First-principles data

When NbRuSr2O6 [P4/mmm, no. 123] (biaxially strained by -3% in the (001) plane) is calculated with DFT-PBE, the lattice strain Δd/d0 of the (001) planes is 1.537 %.

When Co7Mo3Nb2Ta [R3m, no. 160] is calculated with DFT-PBEsol, the average volume per atom is 12.7 Å³ per atom.

When BaFeRhSi9 [C2/c] is calculated with DFT-PBE, the largest single-site spin moment (m_max) is 0.000 μ_B.

When HfHgCO [P3m1, no. 156] is calculated with optB88-vdW, the average volume per atom is 17.2 Å³ per atom.

When SnO [Pmn21, no. 31] (biaxially strained by -2.4% in the (010) plane) is calculated with HSE06@PBE, the calculated E_gap is 2.18 eV. Measurements on unstrained SnO (P4/nmm) find a band gap of 0.7 eV (indirect, approximate).

We ran DFT-PBE on Mg2GeTiO6 [Cc, no. 9] (lattice parameters set to Mg2GeSiO6 values) and found that its average electron effective mass is 0.55 m_e.

We ran DFT-PBE on SnPtTi [F-43m, no. 216] (lattice parameters set to TiPtGe values) (remark: without LO-TO splitting) and found that its top zone-centre optical mode is 263 1/cm.

We ran MACE-MPA-0 (machine-learned potential) on a sheet of WMoS4 (+1.5% uniaxial strain along a shortest lattice vector, other dimensions held) and found that its E(ε) − E(0) is 3.089 meV per atom and its σ2D (uniaxial, tensile positive) is 2.185 N/m.

When Sn4CuAg11 [Amm2, no. 38] (biaxially strained by +2.4% in the (001) plane) is calculated with DFT-PBE, the maximum first-shell Sn–neighbour separation r_max is 3.122 Å and the lattice strain Δd/d0 of the (001) planes is -3.038 %.

When CrRhCa3O6 [R-3c, no. 167] is calculated with PBE+U, the largest single-site spin moment (m_max) is 2.960 μ_B.

When RhNb [Pmma, no. 51] (ε_[010] = -1%, uniaxial) is calculated with CHGNet 0.3.0 (machine-learned potential), the average volume per atom is 16.1 Å³ per atom. Experimentally, unstrained RhNb (Pmma) has a volume of 15.25 Å³/atom (diffraction).

When Sr2BaGe3O9 [P4/mmm, no. 123] (biaxially strained by +4.5% in the (110) plane) is calculated with DFT (r2SCAN), the lattice parameter a is 3.901 Å, the lattice constant c is 12.06 Å, the crystal density is 6.114 g/cm^3, the mean NN distance is 2.107 Å, the minimum first-shell distance around Ba is 2.672 Å and the maximum first-shell Ba–neighbour separation r_max is 2.880 Å.

When Pb2ScKO6 [Amm2, no. 38] is calculated with DFT-PBEsol, the ΔHf is -1.45 eV atom⁻¹.

When BiAgAsI [R3m, no. 160] (lattice parameters set to AgBiPI values) is calculated with r²SCAN+D4, the calculated minimum direct energy gap is 1.354 eV.

When W2F5 [P4/mmm, no. 123] is calculated with DFT-PBE (remark: doubtful: it includes the strain energy of another functional's geometry), the ΔHf is -1.31 eV atom⁻¹.

We ran DFT (r2SCAN) on Zn3HgSe4 [P3m1, no. 156] (remark: without LO-TO splitting) and found that its top zone-centre optical mode is 234 1/cm.